Lattice constant a: calculated and measured

### Na3AgIn2 (Fd-3m)
| source | value | notes |
|---|---|---|
| r2SCAN | 13.64 Å | calculated |
| PBEsol | 13.54 Å | calculated |
| experiment | 13.714 Å | diffraction |

### PtSe2 (P-3m1)
| source | value | notes |
|---|---|---|
| r2SCAN | 3.717 Å | calculated |
| LDA | 3.742 Å | calculated |
| PBEsol | 3.76 Å | calculated |
| experiment | 3.724 Å | trigonal, C6 |
| experiment | 3.73 Å | CdI2 type, X-ray diffraction |

### Ta2Be (I4/mcm)
| source | value | notes |
|---|---|---|
| PBEsol | 5.989 Å | calculated |
| experiment | 5.99 Å | CuAl2 type |
| experiment | 6.01 Å | C16 |
| experiment | 5.997 Å | CuAl2 type |

### Zr2SC MAX phase
| source | value | notes |
|---|---|---|
| PBEsol | 3.386 Å | calculated |
| r2SCAN | 3.428 Å | calculated |
| PBE | 3.422 Å | calculated |
| experiment | 3.411 Å | 211 MAX phase, hexagonal, ceramic, XRD Rietveld refinement |

### Ca4IrO6 (R-3c)
| source | value | notes |
|---|---|---|
| r2SCAN | 9.321 Å | calculated |
| experiment | 9.303 Å | K4CdCl6 type |

### L21 Ni2MnGa
| source | value | notes |
|---|---|---|
| PBE | 5.806 Å | calculated |
| PBEsol | 5.713 Å | calculated |
| r2SCAN | 5.769 Å | calculated |
| experiment | 5.78 Å | austenite |
| experiment | 5.823 Å | cubic austenite |
| experiment | 5.82 Å | L2_1 Heusler, approximate, above martensitic transformation temperature, neutron diffraction |
| experiment | 5.825 Å | L2_1, 298 K |

### GeCrTe3 (R-3)
| source | value | notes |
|---|---|---|
| PBE+D3(BJ) | 6.82 Å | calculated |
| r2SCAN+rVV10 | 6.874 Å | calculated |
| rev-vdW-DF2 | 6.889 Å | calculated |
| experiment | 6.817 Å | polycrystal, X-ray diffraction |

### LiPd2Pb (Fm-3m)
| source | value | notes |
|---|---|---|
| r2SCAN | 6.434 Å | calculated |
| PBEsol | 6.381 Å | calculated |
| experiment | 6.384 Å | diffraction |
| experiment | 6.38 Å | cubic, X-ray diffraction |

### Zr5AlSn3 (P63/mcm)
| source | value | notes |
|---|---|---|
| r2SCAN | 8.71 Å | calculated |
| experiment | 8.655 Å | diffraction |
| experiment | 8.618 Å | polycrystal, X-ray powder diffraction |

### tetragonal In2S3
| source | value | notes |
|---|---|---|
| r2SCAN | 7.678 Å | calculated |
| LDA | 7.567 Å | calculated |
| experiment | 10.774 Å | β, tetragonal face-centred cell, c/a = 3.0 |
| experiment | 7.621 Å | 298 K, high-resolution powder XRD |
| experiment | 7.62 Å | 293 K, diffraction |
| experiment | 10.72 Å | β |

### Sr2CuFeO3Se (P4/nmm)
| source | value | notes |
|---|---|---|
| r2SCAN | 3.943 Å | calculated |
| PBEsol | 3.882 Å | calculated |
| experiment | 3.938 Å | 300 K, synchrotron powder X-ray diffraction |

### RbMoF6 (R-3)
| source | value | notes |
|---|---|---|
| r2SCAN | 7.631 Å | calculated |
| experiment | 7.63 Å | powder X-ray diffraction |